DFT results

According to DFT-r2SCAN, the (011) surface of Cu2CdSnTe2Se2 (Fmm2) has a surface energy of 0.3 J/m².
According to PBEsol, with the gap widened to HSE06's, orthorhombic barium disilicide has an electronic permittivity with the gap widened to HSE06's of 10.7 and a static permittivity with the gap widened to HSE06's of 19.1.
At the AMSET without the carriers' screening of phonons (r2SCAN's bands fitted to HSE06's, with spin-orbit coupling) level, pyrite-type CdS2 (Pa-3, #205) shows a mobility of electrons at 900 K by AMSET of 5 cm²/(V s), a peak power factor with electrons at 900 K by AMSET of 16.1 μW/(cm K²), a Seebeck coefficient with 10¹⁹ electrons per cm³ at 900 K by AMSET of -540 μV/K, a peak figure of merit with electrons at 900 K for an assumed lattice of 0.88, a mobility of electrons at 900 K by AMSET along the second-best axis of 5 cm²/(V s) and a rate at which polar phonons scatter electrons in the pure crystal at 900 K of 405.8 per ps.
According to DFT-r2SCAN, a (114)-oriented surface of Co4GeMn3 (I4/mmm, #139) has a work function of 4.4 eV.
At the DFT-r2SCAN level, VMo4Si3 (I4/mcm) shows a ratio of the second-greatest to the greatest of the three principal plasma energies of 0.92, a share of sunlight that a flat surface absorbs of 39 %, a transmittance of daylight through a film 200 nm thick of 0.00 %, a plasmonic quality −ε1/ε2 at 555 nm of 0.00, a reflectance at 555 nm of 53 % and a contrast of the reflectance between polarisations at 555 nm of 3 points.
At the r2SCAN+DMFT at 600 K with a fixed double counting level, Fe2Ge2Ho (I4/mmm, #139) (remark: 4f levels left out) shows a daylight transmittance of a metal's 10 nm film by DMFT of 28 %, a paramagnet's gap in DMFT's optics of 0.0 eV, a weight of the conductivity under 0.5 eV by DMFT, as a share of the bands' of 69 %, an absorption coefficient at 5000 nm by DMFT of 23.2 per μm, a reflectance at 5000 nm by DMFT of 80 % and a solar absorptance of a flat surface by DMFT of 48.1 %. Measurements on it find a band gap of 0 eV (metallic, no gap).
At the r2SCAN, for the best-conducting or the mean polarisation level, scandium monotelluride (ScTe) (P63/mmc, #194) (remark: above a zero of ε1 at 2.05 eV that is too damped to count) shows an energy of the lowest plasmon for the best-conducting or the mean polarisation of 16.91 eV.
According to DFT-r2SCAN, orthorhombic LuAP (temperature: 350) has a lattice thermal conductivity along c at 350 K by the Boltzmann equation in r2SCAN of 9.48 W/(m K).
According to DFT-r2SCAN, Pd3Sr2Tl5 (Cmc21, #36) has a volume of 25 Å³ per atom.
According to r2SCAN with independent particles and HSE06's gap, chalcopyrite zinc silicon arsenide (I-42d, #122) has a spread of the onset of absorption between polarisations of 0.14 eV and an electronic permittivity by independent particles of 10.40. In experiments on it, the electronic permittivity is 10.308 (in the basal plane).
At the r2SCANh level, ZnInGaSe4 (I-4) shows a volume of 26 Å³ per atom.
According to DFT-r2SCAN, a (001)-oriented surface of SnYZr (I4/mmm, #139) has a work function of 2.7 eV.